First-principles data

| formula | symmetry | system | measured | theory | result |
|---|---|---|---|---|---|
| MoRuIrO₆ | P3̄m1 | - | - | hybrid DFT (HSE06) | largest atomic spin magnetic moment 1.815 μ_B |
| wurtz-stannite Cu₂FeSiS₄ | - | ↑↑↓↓ spin order | Cu2FeSiS4 (Pmn21): ordered moment 2.9 μB (for Fe, give or take 0.1, at 2 K, by neutron diffraction, on a powder) | DFT-PBEsol | largest atomic spin magnetic moment 3.028 μ_B |
| CoAlF₆ | R3̄ | - | - | hybrid DFT (HSE06) | largest atomic spin magnetic moment 3.356 μ_B |
| RbCuMnTe₂ | I4̄m2 | +2.4% [001] uniaxial strain, lateral dimensions fixed | - | SCAN+rVV10 | largest atomic spin magnetic moment 4.292 μ_B; strain energy 2.235 meV per atom; uniaxial stress (tension positive) 1.069 GPa |